RhGe4 (P3121): calculated and measured properties

Debye temperature. Calculations give 345 K with DFT-r2SCAN, 316.3 K with PET-OMat-S (machine-learned potential) and 327.6 K with DFT-PBEsol. Measurements give 340 K (polycrystal, calorimetric, low-temperature specific heat).

Lattice constant a. Calculations give 6.217 Å with DFT-r2SCAN. Experiment gives 6.19 Å (hexagonal, synthesised at 2.5 GPa), 6.191 Å (290 K, X-ray diffraction) and 6.194 Å (300 K, X-ray diffraction).

Density. Calculations give 7.49 g/cm³ with DFT-r2SCAN. Measurements give 7.5 g/cm³ (experimental, not X-ray).